Compound & Space group & Case & Method & Remark & Result & experiment \\
\hline
magnesium germanium nitride (MgGeN$_2$) & I-42d & (110) biaxial strain, ε = -1.2% & M06-SX & - & calculated direct band gap 4.525 eV & MgGeN2 (Pna21): band gap = 4.28 eV (film, optical transmittance) \\
Ni$_2$AgCuIn$_2$ & P3m1 & (11-20) plane strained biaxially by -3%, remaining dimensions unchanged & DFT (r2SCAN) & - & DOS near E$_F$ (about ±0.2 eV) 0.425 states/eV per atom; elastic strain energy 25.98 meV/atom; average in-plane normal stress (+ tensile, − compressive) -10.22 GPa & - \\
BaOsO$_3$ & Pm-3m & at 8 gigapascals & hybrid DFT (HSE06) & - & DOS near E$_F$ (about ±0.2 eV) 0.635 states/eV per atom & - \\
vanadium aluminum carbide (V$_2$AlC) & R-3m & - & DFT-PBEsol & - & calculated E$_g$ 0.0 eV & V2AlC (MAX phase, P63/mmc): band gap = 0 eV (a metal, no gap) \\
IrCu & R-3m & - & MACE-MPA-0 (machine-learned potential) & - & stiffness matrix element C44 71.01 GPa; Hill-averaged Poisson ratio 0.329; longitudinal sound speed in the polycrystalline material 4.863 km/s; transverse wave speed c$_T$ in a polycrystalline solid 2.455 km/s; Debye temperature Θ$_D$ from the average sound velocity 345.2 K & - \\
Ga$_2$SnTe & I-42d & - & DFT-PBEsol & - & V/N 30 Å^3/atom & - \\
ZrZn2Si & P4/mmm & - & hybrid DFT (HSE06) & without LO-TO splitting & highest Γ-point phonon frequency 319 cm-1 & - \\
CaAg$_5$Mg & I-4m2 & - & DFT-PBEsol & - & stiffness matrix element C33 141.6 GPa; stiffness matrix element C44 19.60 GPa; Hill-averaged Poisson ratio 0.350; longitudinal sound speed in the polycrystalline material 3.870 km/s; transverse wave speed c$_T$ in a polycrystalline solid 1.860 km/s; Debye temperature Θ$_D$ from the average sound velocity 232.6 K & - \\